First-principles data

With DFT-PBE, we obtain for HfNiSi$_{2}$ in Pmn2$_{1}$, no. 31 a cell volume per atom of 14.2 Å³/atom.
Calculations on B1 lead selenide with PET-OMAD-S (machine-learned potential) yield a cell volume per atom of 28.4 Å³/atom. Measurements on it find a volume of 28.67 Å³/atom (298 K, diffraction).
With DFT-PBE, we obtain for Ta2CuPtAl4 in Cmmm a cell volume per atom of 15.9 Å³/atom.
With DFT (LDA), we obtain for ScAu$_{3}$ in P6$_{3}$/mmc, no. 194 a cell volume per atom of 17.1 Å³/atom.
Calculations on ThB12 in Fm-3m with PET-OMat-S (machine-learned potential) yield a cell volume per atom of 8.4 Å³/atom.
With DFT-PBEsol, we obtain for MnFe$_{2}$Co in P4mm, no. 99 a cell volume per atom of 10.9 Å³/atom.
With optB88-vdW, we obtain for Ga4P3N in P-43m a cell volume per atom of 18.5 Å³/atom.
With DFT (LDA), we obtain for CaNi$_{2}$Si$_{2}$ in I4/mmm, no. 139 a cell volume per atom of 14.4 Å³/atom.
With DFT-PBEsol, we obtain for BaSrTiHfO$_{6}$ in I-4, no. 82 a cell volume per atom of 13.0 Å³/atom.
Calculations on ordered InP$_{0.5}$As$_{0.5}$ in P3m1, no. 156 with r²SCAN+rVV10 yield a cell volume per atom of 26.8 Å³/atom.
Calculations on w-boron nitride with PET-OMat-S (machine-learned potential) yield a cell volume per atom of 6.0 Å³/atom. Experiment gives BN (F-43m) a volume of 5.91 Å³/atom (diffraction).
Calculations on ordered BaGe$_{0.5}$Si$_{0.5}$ in Amm2, no. 38 with DFT-PBEsol yield a cell volume per atom of 31.1 Å³/atom.
With SevenNet-0 (machine-learned potential), we obtain for Na$_{2}$PdF$_{4}$ in P2$_{1}$/c, no. 14 a cell volume per atom of 14.6 Å³/atom.
With MACE-MPA-0 (machine-learned potential), we obtain for MgLuLi$_{2}$ in Fm-3m, no. 225 a cell volume per atom of 22.2 Å³/atom.
With DFT-PBE, we obtain for KMnS2 in C2/c a cell volume per atom of 24.8 Å³/atom.
With PET-OMat-S (machine-learned potential), we obtain for Sr$_{2}$SbVO$_{6}$ in Fm-3m, no. 225 a cell volume per atom of 13.0 Å³/atom.
With DFT-PBE, we obtain for Sb$_{3}$As in R-3m, no. 166 a cell volume per atom of 30.0 Å³/atom.
Calculations on ordered Sn$_{0.375}$Si$_{0.125}$Ge$_{0.5}$ in P-43m, no. 215 with GFN1-xTB (tight binding) yield a cell volume per atom of 26.7 Å³/atom.
With DFT (r2SCAN), we obtain for BaSrTi2O6 in Fm-3m a cell volume per atom of 12.4 Å³/atom.
With DFT (r2SCAN), we obtain for Zr$_{3}$SnO$_{8}$ in I-42m, no. 121 a cell volume per atom of 11.4 Å³/atom.
Calculations on CsKPbO$_{3}$ in P2$_{1}$/m, no. 11 with SevenNet-0 (machine-learned potential) yield a cell volume per atom of 21.9 Å³/atom.
With MACE-MPA-0+D3(BJ) (machine-learned potential), we obtain for Ti$_{2}$N$_{2}$O in Cmc2$_{1}$, no. 36 a cell volume per atom of 16.0 Å³/atom.
Calculations on Li$_{4}$C$_{2}$S$_{5}$O in P1, no. 1 with DFT-PBEsol yield a cell volume per atom of 18.0 Å³/atom.
Calculations on ordered Ga$_{0.2}$Al$_{0.8}$P in R3m, no. 160 with PET-OMAD-S (machine-learned potential) yield a cell volume per atom of 20.4 Å³/atom.
Calculations on MnP-type rhodium germanide with MACE-MPA-0 (machine-learned potential) yield a cell volume per atom of 15.5 Å³/atom. Experimentally, RhGe (Pnma) has a volume of 15.01 Å³/atom (diffraction).
With r²SCAN+D3(BJ), we obtain for ZrSn$_{3}$S$_{8}$ in P2/m, no. 10 a cell volume per atom of 23.0 Å³/atom.
With PW91, we obtain for ordered Na$_{0.25}$Li$_{0.75}$H in Pm-3m, no. 221 a cell volume per atom of 9.9 Å³/atom.
With DFT-PBEsol, we obtain for ordered ZnSe$_{0.25}$S$_{0.75}$ in P-43m, no. 215 a cell volume per atom of 20.0 Å³/atom.
Calculations on Ti$_{2}$MoN$_{3}$ in Immm, no. 71 with MACE-MPA-0 (machine-learned potential) yield a cell volume per atom of 9.7 Å³/atom.
Calculations on HfTiGe$_{2}$Si$_{2}$ in F222, no. 22 with PET-OMat-S (machine-learned potential) yield a cell volume per atom of 16.2 Å³/atom.
With DFT-PBE, we obtain for HfTi3S4O4 in Cmmm a cell volume per atom of 15.1 Å³/atom.
Calculations on ReCrO$_{6}$ in P4/mmm, no. 123 with DFT-PBEsol (remark: doubtful) yield a cell volume per atom of 12.4 Å³/atom.